AuAg8 (I4/mmm), +1% (001) biaxial strain; PET-MAD-S 1.6 (machine-learned potential); strain energy E_s 0.874 meV/atom; mean in-plane stress σ_∥ (positive = tensile) 0.769 GPa
EuAgTeF (P4/nmm); DFT (PBEsol); largest on-site spin moment 6.638 Bohr magnetons
Hf2ZrCo (Cmc2_1); HISS; electronic density of states near the Fermi level (within about 0.2 eV) 0.678 states/eV per atom
CuNCO (P2_1/m), +1.5% (001) biaxial strain; TPSSh; calculated minimum direct band gap 4.093 eV
Ag4Mg5Tl (P4/mmm), +1.5% (001) biaxial strain; DFT (PBEsol); reflectivity at 589 nm 81.20 %; n at 589 nm 1.150; absorption index k at 589 nm 4.454; n at 193 nm 0.551; absorption index k at 193 nm 1.329
Rb3K3Cd6AsP5 (P31m); SCAN0; calculated electronic band gap 1.61 eV
alpha-SeO2, strained +2.25% in shear between [110] and [001]; r2SCAN+D3(BJ); photon energy at which the absorption coefficient reaches 10 μm⁻¹ 4.396 eV; reflectivity at 589 nm 13.26 %; n at 589 nm 2.145; absorption index k at 589 nm 0.000; n at 193 nm 1.953; absorption index k at 193 nm 1.233; vs experimental value: unstrained SeO2 (P42/mbc): refractive index 1.76 (at 589 nm)
Ni2Ag2In5Bi (P3m1), +3% (0001) biaxial strain; DFT (r2SCAN); (0001) out-of-plane strain -3.741 %
Ni5Cu7 (Cmmm); DFT (LDA); magnetic moment 0.07 Bohr magnetons per atom
Cd2MnPN4 (Fmm2); MACE-MPA-0 (machine-learned potential); polycrystalline shear modulus in the Voigt-Reuss-Hill approximation 44.95 GPa; Young's modulus (Voigt–Reuss–Hill average) 122.8 GPa; frequency of the highest optical mode at Γ in the computed cell 762.8 1/cm; Poisson's ratio from the Hill-averaged bulk and shear moduli 0.367; longitudinal sound velocity v_l (polycrystalline) 6.006 km/s; polycrystalline transverse sound velocity 2.756 km/s
TaWN (P4/nmm); hybrid DFT (HSE06) (remark: doubtful: it includes the strain energy of another functional's geometry); formation energy from the elements -0.81 eV per atom
TlPbBr3 (Pnma); DFT (r2SCAN); orientationally averaged effective hole mass (harmonic average) 0.753 m_0
BaPbCl4 (P4/mmm); hybrid DFT (HSE06); bulk modulus B 35 GPa
AlB2 (P6/mmm); vdW-DF3-opt2; bulk modulus B 184 GPa; vs experimental value: bulk modulus 170 GPa
TiCr2NbO8 (C222), under 4.5 GPa; DFT (PBEsol); electronic density of states near the Fermi level (within about 0.4 eV) 0.302 states/eV per atom; spin polarisation near the Fermi level 97.83 %; largest on-site spin moment 2.337 Bohr magnetons
TaTiV2Pd12 (I4/mmm); DFT (r2SCAN); electronic density of states near the Fermi level (within about 0.4 eV) 0.435 states/eV per atom; largest on-site spin moment 1.879 Bohr magnetons
CsRb2RhO4 (I-4m2); SevenNet-0 (machine-learned potential); polycrystalline shear modulus in the Voigt-Reuss-Hill approximation 11.09 GPa; Young's modulus (Voigt–Reuss–Hill average) 29.30 GPa; elastic tensor component C11 56.26 GPa; elastic tensor component C12 27.80 GPa; elastic tensor component C13 15.31 GPa; elastic tensor component C33 32.05 GPa
B1 YN, -0.8% (110) biaxial strain; QSGW; calculated minimum direct band gap 1.764 eV; vs experimental value: unstrained YN (Fm-3m): smallest direct gap 1.45 eV (powder, optical absorption edge)
MgLuCu2 (P4/mmm); hybrid DFT (HSE06); formation energy from the elements -0.16 eV per atom
CdZrN2 (I41/amd); hybrid DFT (HSE06) (remark: doubtful: the result may have an error that comes from the set-up or the analysis); electron effective mass 0.33 m_0
Y2AgCd (P4/mmm), +1.2% biaxial strain in the (001) plane; DFT (PBEsol); electronic density of states near the Fermi level (within about 0.2 eV) 0.973 states/eV per atom; mean Fermi speed 2.825 10⁵ m/s; mean in-plane stress σ_∥ (positive = tensile) 0.938 GPa
ordered Hg0.5Zn0.5S0.5Se0.5 (P6_3mc); DFT (LDA) (remark: doubtful: it includes the strain energy of another functional's geometry); formation energy from the elements -0.47 eV per atom
La3Pt3Bi4 (I-43d), +2% (001) biaxial strain; DFT (r2SCAN); volumetric mass density 11.20 g/cm^3; mean nearest-neighbour (NN) spacing 2.942 Å; smallest first-neighbour distance of bismuth 2.861 Å; first-shell Bi bond distance (max.) 2.896 Å; (001) out-of-plane strain -2.101 %
MgAlInSiO6 (R3); r2SCAN+rVV10; calculated electronic band gap 4.33 eV